{"compound": "FeB-type MnB", "expt.": "a = 5.56, b = 2.977, c = 4.145 Å (diffraction, on the paper's own axes), density 6.45 g/cm³ (orthorhombic, 298 K)", "method": "DFT-r2SCAN", "cell parameter a [angstrom]": 5.482, "lattice parameter b [angstrom]": 2.957, "length of lattice vector c [angstrom]": 4.107, "crystal density [g/cc]": 6.560, "mean nearest-neighbour (NN) spacing [angstrom]": 1.977}